DFT results

We ran r²SCAN on Rh2TlAs2 (I4/mmm) and found that its volume is 21 Å³ per atom.

When UAl4C4 (I4/m) is calculated with r²SCAN, the volume is 12 Å³ per atom.

When NaLiLa7Co4Zn4B4 (I4mm) is calculated with r2SCAN+rVV10, the volume is 21 Å³ per atom.

When SrTiSiO5 (C2/c) is calculated with r²SCAN, the volume is 12 Å³ per atom.

We ran r²SCAN on Zn6Al10B (R3m) and found that its volume is 15 Å³ per atom.

When VAl4 (P2_1/m) is calculated with r²SCAN, the volume is 15 Å³ per atom.

When KBaPd6 (P-6m2) is calculated with r²SCAN, the volume is 20 Å³ per atom.

We ran r²SCAN on face-centered cubic zinc metal and found that its volume is 14 Å³ per atom. Measurements on Zn (P63/mmc) find a volume of 15.21 Å³/atom (diffraction).

When 3C-aluminium nitride is calculated with HSE06, the volume is 10 Å³ per atom. In the lab, AlN (P63mc) shows a volume of 10.43 Å³/atom (diffraction).

When zirconium nickel stannide half-Heusler is calculated with r²SCAN, the volume is 19 Å³ per atom. In the lab, ZrNiSn (F-43m) shows a volume of 19.04 Å³/atom (diffraction).

We ran r2SCAN+U on Ca3Co2Ge3O12 (Ia-3d) and found that its volume is 12 Å³ per atom.

When Si3C2N6 (R-3c) is calculated with HSE06, the volume is 9 Å³ per atom.

When AgHfTe (P4/nmm) is calculated with r²SCAN, the volume is 22 Å³ per atom.

When Ba8Cu4(BO4)(AsO4)6(ClO4) (Pm) is calculated with r2SCAN+U, the volume is 17 Å³ per atom.

We ran PBEsol on NaSr7O7F (P213) and found that its volume is 17 Å³ per atom.

We ran r²SCAN on NiCuZn2 (Pmmn) and found that its volume is 12 Å³ per atom.

When AlTi4Ge2AsO16 (Cmmm) is calculated with r2SCAN+rVV10, the volume is 10 Å³ per atom.

When HgS8 (C2) is calculated with r2SCAN+rVV10, the volume is 23 Å³ per atom.

When Sr23CePoTe7O48 (P1) is calculated with r2SCANh, the volume is 15 Å³ per atom.

When Cu2Mo4O13 (P-1) is calculated with r²SCAN, the volume is 14 Å³ per atom.

When Rb2HgH4 (P2_1/m) is calculated with r²SCAN, the volume is 23 Å³ per atom.

We ran r2SCAN+rVV10 on actinium(III) oxide (Ia-3) and found that its volume is 20 Å³ per atom. Experiment gives Ac2O3 (P-3m1) a volume of 18.16 Å³/atom (diffraction).

When Mg3Co2Sc2O8 (C2/m) is calculated with HSE06, the volume is 10 Å³ per atom.

When Mg2Cr3N5 (R-3m) is calculated with r²SCAN, the volume is 9 Å³ per atom.